Simulation summary

At the PET-OMat-S (machine-learned potential) level, Ag2 P4 Sr3 Zn2 (P-3m1) (biaxial ε_∥ = +2.4%, (10-10) plane) shows a strain energy of 9.016 meV/atom and an average in-plane stress (σ_xx + σ_yy)/2 (tensile > 0) of 2.510 GPa.
At the r2SCAN+D3(BJ)-ATM level, GeH3Cl (Cmc21) (at 4 GPa) shows a volume of 12.7 A^3/atom.
At the AM05 level, As2 Ca1 Ge1 O8 (C2/m) shows a conduction-band effective mass of 0.44 m₀.
According to r2SCAN meta-GGA, C3 Mo4 Ta2 (C2/m) (biaxial ε_∥ = -0.8%, (001) plane) has a computed band gap of 0.00 eV.
At the SCAN level, cubic perovskite BaNbO3 (Pm-3m) shows a volume of 14.0 A^3/atom. In the lab, it shows a volume of 13.18 Å³/atom (diffraction).
According to PET-OMat-S (machine-learned potential), Br2 Cl4 Se1 Tl2 (I4/mmm) (biaxial ε_∥ = +1.5%, (001) plane) has a strain energy of 0.751 meV/atom and an average in-plane stress (σ_xx + σ_yy)/2 (tensile > 0) of 0.252 GPa.
At the DFT (PBEsol) level, Ag3 Al2 Sr1 (P6/mmm) (-3% [0001] uniaxial strain) (remark: doubtful) shows a strain energy of 5.068 meV/atom.
At the DFT-LDA level, Ca1 N6 (Fddd) shows a conduction-band effective mass of 0.82 m₀.